FeSi-type RuSi, biaxially strained by -2% in the (111) plane by GAM (remark: doubtful: the gap is so narrow that the bands may be crossed or inverted) => calculated bandgap 0.10 eV; vs measured: unstrained RuSi (P213): band gap = 0.26 eV (electrical transport)